1. GeBiTe$_{2}$ in C2/m, no. 12: PET-OMAD-S (machine-learned potential) (remark: doubtful: it relaxed to a cell whose proportions differ from the given one's by over 8%) volume 29.2 Å³ per atom
2. Mn$_{3}$GaN (manganese gallium nitride) in Pm$\bar{3}$m, no. 221: DFT (LDA) volume 10.1 Å³ per atom; vs measured: volume = 11.85 Å³/atom (diffraction)